{"formula": "RhTeCl", "sg": "C2/m", "xc": "DFT-HSE06", "calculated least direct gap [eV]": 1.72, "measured": "band gap 0.7 eV (295 K, transmission EELS excitation onset)"}
{"formula": "MgBeTe2", "sg": "Pna21", "xc": "r²SCAN+rVV10", "net moment [μB/atom]": 0.00}
{"formula": "RbPdPS4", "sg": "I4/mcm", "xc": "DFT-PBE", "energy of formation [eV/atom]": -0.67}
{"formula": "MnCoB", "sg": "Fmmm", "xc": "DFT-r2SCAN", "shear modulus [GPa]": 142.8, "Young's modulus [GPa]": 346}
{"formula": "Sc₂Zr₂As₃S", "sg": "P4/mmm", "xc": "DFT-r2SCAN", "density [g/cm³]": 5.56, "energy above competing phases [meV/atom]": 62, "cohesive energy [eV/atom]": 5.42, "states at Fermi level [per eV per atom]": 0.46}
{"formula": "Co2BeSi", "sg": "Fm-3m", "xc": "DFT-r2SCAN", "calculated band gap [eV]": 0.00}
{"formula": "ZnFeO₃", "sg": "R3", "xc": "r²SCAN+U", "energy of formation [eV/atom]": -1.43}
{"formula": "Mg₂Ru₅Sn₂Sb", "sg": "R3̄m", "xc": "DFT-r2SCAN", "volume [Å³/atom]": 15.6}
{"formula": "PbPtF₆", "sg": "R3̄m", "xc": "the Bethe-Salpeter equation (on r²SCAN's bands)", "binding energy of the lowest singlet exciton by the Bethe-Salpeter equation [eV]": 2.896, "height of the lowest singlet exciton above the lowest triplet [meV]": 509.4}
{"formula": "GdPt₂Au₂", "sg": "Cmmm", "xc": "DFT-r2SCAN", "mass that the first step takes up as N2 [%]": 0.4}
{"formula": "VIr₃", "sg": "P6₃/mmc", "xc": "DFT-PBE", "volume [Å³/atom]": 14.1, "measured": "VIr3 (Pm-3m): volume 13.85 Å³/atom (diffraction)"}
{"formula": "Bi₄FeS₇", "sg": "C2/m", "xc": "DFT-r2SCAN", "density [g/cm³]": 6.31}
{"formula": "zincblende InSb", "sg": "F4̄3m", "xc": "DFT-HSE06", "calculated band gap [eV]": 0.37, "measured": "band gap 0.17 eV (sphalerite, 300 K, direct)"}
{"formula": "Bi₂Si₂O₇", "sg": "C2", "xc": "DFT-r2SCAN", "energy of formation [eV/atom]": -2.18}
{"formula": "Co3SbN", "sg": "Fd-3m", "xc": "DFT-PBEsol", "energy of formation [eV/atom]": -0.18}
{"formula": "Pd₂PtCu", "sg": "Cmmm", "xc": "DFT-r2SCAN", "centre of the filled Cu d states [eV]": -1.88}
{"formula": "Mg2PtH", "sg": "I4/mcm", "xc": "DFT-PBE", "calculated band gap [eV]": 0.00}
{"formula": "Sr2FeCuAs2F2", "sg": "Pccm", "xc": "DFT-r2SCAN", "volume [Å³/atom]": 18.3}
{"formula": "vacancy-ordered double perovskite Cs2HfBr6", "sg": "Fm-3m", "xc": "DD-r²SCANH with spin-orbit coupling", "calculated band gap [eV]": 5.80}
{"formula": "Ca₂AsF", "sg": "I4̄2d", "xc": "DFT-r2SCAN", "energy of formation [eV/atom]": -2.20}
{"formula": "Sr₂ZrSiO₆", "sg": "Fm3̄m", "xc": "DFT-r2SCAN", "density [g/cm³]": 5.54, "energy above competing phases [meV/atom]": 77, "cohesive energy [eV/atom]": 6.46}
{"formula": "CeCo₃B₂", "sg": "P6/mmm", "xc": "DFT-PBE", "net moment [μB/atom]": 0.00}
{"formula": "SnRu₂O₂Cl₄", "sg": "C2/m", "xc": "DFT-r2SCAN", "energy of formation [eV/atom]": -0.83}
{"formula": "rock-salt SnTe", "sg": "Fm-3m", "xc": "DFT-r2SCAN", "energy of formation [eV/atom]": -0.26, "measured": "formation enthalpy -60.6 kJ/mol, or -0.314 eV per atom (give or take 0.043, at 298 K, by mass spectrometry of the vapour)"}